First-principles data

C2H6N10S2 (space group P-1, No. 2)
functional: HSE06+D3
remark: doubtful
hole mass (harmonic mean over directions): 1.524 m_e

VNbSn2O8F2 (space group Cm, No. 8)
functional: r2SCAN
formation energy: -2.39 eV per atom

CaIn4As2 (space group C2/m)
functional: r2SCAN
mean distance from the Ca site to its 14 nearest neighbours: 3.468 Å

Fe2NiPt (space group P4/mmm)
functional: PBEsol+DMFT
largest lasting moment of a d shell in the paramagnet: 2.325 μB
largest instantaneous moment of a d shell: 2.646 μB

Cd2SeTe (space group Pmmn)
functional: rSCAN
remark: doubtful: it includes the strain energy of another functional's geometry
formation energy: -0.49 eV per atom

C4H6N6Se3 (space group C2/c, No. 15)
functional: r²SCANh
calculated smallest direct gap: 2.047 eV

lanthanum iron oxide (space group R-3c, No. 167), ↑↓↑↓ spin order
functional: PBEsol+U
largest spin moment on one atom: 3.819 μB
measured: LaFeO3 (Pnma): ordered moment 3.77 μB (powder, for Fe, time-of-flight neutron diffraction)

GdVO4 (space group I41/amd), +1.5% biaxial strain in the (100) plane
functional: PBEsol
remark: doubtful
hole mass (harmonic mean over directions): 5.068 m_e